{"compound": "Cd4S3SeTe2Zn2", "space_group": "C2", "system": "-4.5% (001) biaxial strain", "method": "HSE06", "remark": "without LO-TO splitting", "highest zone-center phonon frequency [cm⁻¹]": 298}
{"compound": "Ag3LiSe4Zr", "space_group": "P-43m", "method": "PBEsol", "remark": "without LO-TO splitting", "highest zone-center phonon frequency [cm⁻¹]": 262}
{"compound": "MgAg2Al2", "space_group": "C2/m", "system": "+3.6% biaxial strain in the (001) plane", "method": "EAM (force field)", "remark": "doubtful: it relaxed to a cell whose proportions differ from the given one's by over 8%; without LO-TO splitting", "highest zone-center phonon frequency [cm⁻¹]": 226}
{"compound": "CsF4TlZn", "space_group": "I4mm", "method": "r²SCAN", "remark": "without LO-TO splitting", "highest zone-center phonon frequency [cm⁻¹]": 404}
{"compound": "GeNbNi", "space_group": "F-43m", "method": "MACE-MPA-0 (machine-learned potential)", "remark": "without LO-TO splitting", "highest zone-center phonon frequency [cm⁻¹]": 225}
{"compound": "AlScIn2N4", "space_group": "R-3m", "method": "r²SCAN", "remark": "without LO-TO splitting", "highest zone-center phonon frequency [cm⁻¹]": 661}
{"compound": "B2 CuPd", "system": "at a pressure of 8 GPa", "method": "PET-OMAD-S (machine-learned potential)", "remark": "without LO-TO splitting", "highest zone-center phonon frequency [cm⁻¹]": 244}
{"compound": "CaNiPN", "space_group": "P4/nmm", "method": "HSE03", "remark": "without LO-TO splitting", "highest zone-center phonon frequency [cm⁻¹]": 1011}
{"compound": "AlMnSi", "space_group": "I4/mmm", "system": "at the lattice parameters of MnGaSi", "method": "PBEsol", "remark": "without LO-TO splitting", "highest zone-center phonon frequency [cm⁻¹]": 480}
{"compound": "rock-salt GaTe", "space_group": "Fm-3m", "system": "-3% uniaxial strain along [111]", "method": "optB88-vdW", "remark": "without LO-TO splitting", "highest zone-center phonon frequency [cm⁻¹]": 83, "observed": "unstrained GaTe (C2/m): highest zone-centre phonon = 284 cm⁻¹ (Raman scattering)"}
{"compound": "Ti2Pt2GePb", "space_group": "R3m", "method": "LDA", "remark": "without LO-TO splitting", "highest zone-center phonon frequency [cm⁻¹]": 291}
{"compound": "AsGa6Sb5", "space_group": "P3m1", "method": "PBEsol", "remark": "without LO-TO splitting", "highest zone-center phonon frequency [cm⁻¹]": 247}
{"compound": "MgSb2Zn2", "space_group": "P-3m1", "method": "PBEsol", "remark": "without LO-TO splitting", "highest zone-center phonon frequency [cm⁻¹]": 194}
{"compound": "ordered Ba0.5Sr0.25Ca0.25S", "space_group": "P2/m", "system": "uniaxial strain ε = +0.75% along [100]", "method": "PET-OMAD-S (machine-learned potential)", "remark": "without LO-TO splitting", "highest zone-center phonon frequency [cm⁻¹]": 243}
{"compound": "ZrTiAu8", "space_group": "P4/m", "method": "r²SCAN", "remark": "without LO-TO splitting", "highest zone-center phonon frequency [cm⁻¹]": 202}
{"compound": "ordered TiPtNiIn0.5Al0.5", "space_group": "P-4m2", "system": "at a pressure of 6 GPa", "method": "MACE-MPA-0 (machine-learned potential)", "remark": "without LO-TO splitting", "highest zone-center phonon frequency [cm⁻¹]": 340}